Calculated properties

2H-TaS2 (No. 194) | r2SCAN+D3(BJ) | a 3.319 Å | c 12.10 Å | volumetric mass density 7.050 g cm⁻³ | nearest-neighbor distance averaged over all atoms 2.466 Å | shortest S–neighbor distance in the first coordination shell 2.466 Å | maximum first-shell S–neighbour separation r_max 2.466 Å; vs expt.: a = 3.317, c = 12.11 Å (powder XRD), density = 6.86 g/cm³ (hexagonal)
Sn6H18F2N2Pd (No. 12), at 1.5 GPa | r2SCAN+rVV10 | a 10.71 Å | cell parameter along the b axis 8.400 Å | c 9.911 Å | volumetric mass density 3.952 g cm⁻³ | nearest-neighbor distance averaged over all atoms 1.591 Å | shortest Sn–neighbor distance in the first coordination shell 1.698 Å